Simulation summary

## CdYRbN2 (P222, #16)
DFT-PBEsol results
unit cell dimension a: 5.894 Å
b: 6.119 Å
c-axis lattice parameter: 6.680 Å
theoretical density: 4.339 g/cm3
average nearest-neighbor distance: 2.473 Å
average nearest-neighbor distance around Rb (CN = 6): 3.263 Å

## BaAgAs (P63/mmc), (11-20) surface, 9.1 Å film
DFT-r2SCAN results
E_surf: 0.8 J/m²

## ordered Mg0.5Zn0.5Se(10-10) (P6_3mc, #186), 3.6 Å thick film
HSE06@PBE results
E_vac − E_CBM: 3.2 eV

## MnP-type PtSi(100), 5.6 Å thick film
PET-OMat-S (machine-learned potential) results
E_surf: 1.3 J/m²

## Sn2HfSTe2Se3, 2D form
DFT-PBE results
remark: doubtful: it includes the strain energy of another functional's geometry
ΔE_mix vs. isostructural 2D HfSn2SSe5 and 2D HfSn2STe5: 5.463 meV/atom

## InMg4Sb(11-20) (R-3m, #166), 9.5 Å thick film
DFT-PBEsol results
E_surf: 0.6 J/m²

## PbHgS2 (R3m), neutral Hg-on-Pb antisite, 28-atom cell
DFT-r2SCAN results
mean radial shift ⟨Δr⟩ of the defect's first neighbours (negative if inward): 0.080 Å
maximum atomic displacement in the host lattice: 0.385 Å

## AlGaIn2O6 (P-6m2, #187), zinc on the aluminum site (Zn_Al), 1 out of 4
DFT-PBEsol results
ΔE_sub: 5.5 eV

## α-Al2O3, tungsten on the aluminum site (W_Al), 1 out of 16
DFT-PBE results
unit cell dimension a: 4.855 Å
c-axis lattice parameter: 13.23 Å
average distance from the dopant site to its 6 nearest neighbors: 2.091 Å
relative change in volume per atom: 2.845 %

## TiZrHf2S8 (P2/m, #10), 2D form, number of layers: 2
DFT-HSE06 results
ionization energy: 6.8 eV

## Hg2GeO4 (Fddd, #70)
DFT (LDA) results
calculated smallest direct gap: 0.851 eV

## orthorhombic GeSe, 2D form, number of layers: 2
HSE06@PBE results
calculated band gap: 1.5 eV
measured: GeSe (Pnma): band gap = 1.26 eV (nanostructure, 4 layers, diffuse reflectance)

## WMoN2 (Pnnm), (100) surface, 4.9 Å film
PBE+rVV10L results
remark: doubtful: it includes the strain energy of another functional's geometry
E_surf: 2.2 J/m²

## ordered FeSe0.5Te0.5(11-20) (P-6m2, #187), 6.0 Å thick film
PET-OMat-S (machine-learned potential) results
E_surf: 0.3 J/m²

## Ta2NbTi2C5 (R3m, #160)
DFT-PBEsol results
unit cell dimension a: 3.108 Å
c-axis lattice parameter: 37.93 Å

## ordered NbAs0.5P0.5 (Imm2, #44)
PET-OMAD-S (machine-learned potential) results
bulk modulus: 167 GPa

## wurtzite InN, zinc on the indium site (Zn_In), 1 out of 18
SevenNet-l3i5 (machine-learned potential) results
ΔE_sub: 0.8 eV

## delta-GaSe (P6_3mc, #186), 2D form, 1 layer thick
PBE+D4 results
ionization energy: 5.9 eV
measured: GaSe (phase not stated): ionisation energy = 5.4 eV

## Ge(10-10) (P6_3/mmc, #194), 10.3 Å thick film
PET-MAD-S 1.6 (machine-learned potential) results
remark: doubtful: the cells may differ in a second way, such as a distortion that only some of them made, so their differences needn't come from the stated change
E_surf: 0.3 J/m²
measured: Ge (Fd-3m): surface energy = 1.06 J/m² ({111} implied)

## In2Ga3As5 (C2), (100) surface, 4.6 Å film
DFT-PBEsol results
average nearest-neighbor distance: 2.581 Å
slab thickness between the outermost nuclei: 3.554 Å
smallest interatomic separation: 2.497 Å

## InHg2 (I4/mmm, #139)
PET-OMat-S (machine-learned potential) results
formation energy per atom: 0.0 eV/atom

## C, silicon substitutional (Si_C) in a sheet, 1 out of 32
DFT-PBEsol results
calculated energy separation between the highest filled and lowest empty states: 0.105 eV

## ordered Ga0.6In0.4Sb(11-20) (R3m, #160), 8.9 Å thick film
DFT (LDA) results
remark: doubtful: it includes the strain energy of another functional's geometry
E_surf: 0.6 J/m²

## Tl3AsSeS2 (Cm, #8)
DFT-r2SCAN results
formation energy per atom: -0.4 eV/atom

## IrWO4 (Cmmm, #65)
SevenNet-l3i5 (machine-learned potential) results
bulk modulus: 204 GPa

## GeSi2C2Sn(100) (I-4m2, #119), 7.0 Å thick film
DFT-r2SCAN results
calculated band gap: 0.0 eV

## Co, (0001) slab, around 8 angstroms thick, outermost cobalt swapped out for copper
DFT-PBE results
density of electronic states g(E) within roughly 0.2 eV on either side of the Fermi level: 0.519 states/eV per atom
spin polarization ratio near the Fermi energy: -31.95 %
maximum site-projected spin moment: 1.624 μB

## ordered Si0.5Ge0.5(0001) (R-3m, #166), 12.8 Å film with H-terminated surfaces
WC results
remark: doubtful: it includes the strain energy of another functional's geometry
γ (relative to bulk and molecular H2): 0.207 J/m²

## Zn3Hg3Se3Te2S (P31m, #157), neutral mercury antisite on the zinc site (Hg_Zn), calculated in a cell of 36 atoms
DFT-r2SCAN results
mean radial shift ⟨Δr⟩ of the defect's first neighbours (negative if inward): 0.167 Å
maximum atomic displacement in the host lattice: 0.181 Å

## Sc2GaPO7 (Cm)
DFT (LDA) results
atomic volume: 12 Å³/atom

## MoW2Al (Imm2)
DFT-PBE results
atomic volume: 16 Å³/atom

## SnZnSb2(110) (I-42d, #122), 4.4 Å thick film
DFT (LDA) results
E_surf: 0.5 J/m²